compound & space group & case & lab value & theory & remark & theoretical lowest direct bandgap [eV] \\
\hline
α-silicon nitride & - & - & optical gap = 5.6 eV (powder, diffuse reflectance edge) & PBE0 & - & 6.896 \\
rocksalt gallium nitride & Fm-3m & - & GaN (2H, P63mc): band gap = 3.39 eV (direct) & HSE06@PBE & - & 3.437 \\
B4SbAs2P & P-42m & - & - & HSE06@PBE & - & 1.627 \\
wurtzite gallium arsenide & - & - & GaAs (sphalerite, F-43m): band gap = 1.42 eV (298 K) & GW (G0W0 from PBE) & - & 0.915 \\
HgGeSe2 & Pmn21 & - & - & PBEsol & - & 0.492 \\
Zn4Se2STe & Pm & +1.5% biaxial strain in the (010) plane & - & HSE06@PBE & - & 1.498 \\
AgLiZnS2 & I-4m2 & - & - & PBE & - & 0.909 \\
PbSnPAs & R3m & - & - & r2SCAN+rVV10 & - & 0.880 \\
ordered Mg0.5Cd0.25Zn0.25O & Pm & +1% biaxial strain in the (001) plane & - & PBE0@PBE & - & 3.496 \\
ZnHgSSe & P3m1 & - & - & PBEsol & doubtful: the gap is so narrow that the bands may be crossed or inverted & 0.121 \\
Ge2Sb2Te5 (GST) & Cm & +3% uniaxial strain along [001], other dimensions held & unstrained Ge2Sb2Te5 (hexagonal, P-3m1): optical gap = 0.5 eV & HSE06 & doubtful: the gap is so narrow that the bands may be crossed or inverted & 0.250 \\
SnSi5C6 & P3m1 & -3% biaxial strain in the (0001) plane & - & PBE & - & 1.869 \\
Hf3GeO8 & R-3 & - & - & HSEsol & - & 5.809 \\
Ga4Al4P7As & P3m1 & +1% uniaxial strain along [0001] & - & PBE0@PBE & - & 2.792 \\
ordered CuIn0.5Al0.5O2 & P-3m1 & - & - & WC & - & 1.214 \\
ordered Mg0.5Zn0.5O & Cm & at 12 GPa & Mg0.5Zn0.5O (alloy, P63mc): band gap = 4.5 eV (film) & HSEsol & - & 3.828 \\
TiSi3O8 & C2/m & on the lattice of GeSi3O8 & - & PBE0 & - & 4.387 \\
GaAl2N3 & P3m1 & -0.75% biaxial strain in the (10-10) plane & GaAl2N3 (alloy, P63mc): band gap = 4.87 eV (film, optical transmittance and reflectance) & HSE06@PBE & - & 4.404 \\
ZrSnSe4 & P-3m1 & +2% biaxial strain in the (0001) plane & - & GW (G0W0 from PBE) & - & 1.668 \\
KMgSb & P4/nmm & -3% biaxial strain in the (001) plane, other dimensions held & - & HSE06@PBE & - & 2.016 \\
ordered CdS0.125Se0.875 & Pm & - & - & PBE+D3(BJ) & - & 0.680 \\
ScBN2 & P3m1 & on the lattice of AlBN2 & - & r2SCAN & - & 2.065 \\
MgCdZn4O6 & P3m1 & - & - & B3LYP & - & 2.121 \\
SrTiO3 & P4mm & - & SrTiO3 (cubic perovskite, Pm-3m): smallest direct gap = 3.75 eV & r2SCAN+D3(BJ)-ATM & - & 2.706 \\